Computed values

* Mg6PAs3 (R-3m, No. 166): GGA-PBE calculated VBM–CBM gap 0.67 eV
* wurtzite ZnTe (P63mc): bond-order (force field) C44 19.40 GPa, polycrystalline Poisson's ratio ν (Hill average) 0.337, polycrystalline P-wave velocity 3.867 km/s, v_t (polycrystal) 1.916 km/s, θ_D from elastic constants 212.4 K [experiment: ZnTe (F-43m): Poisson's ratio 0.3 (isotropic average of measured elastic constants), longitudinal speed of sound 3.8 km/s (298 K), Debye temperature 223 K]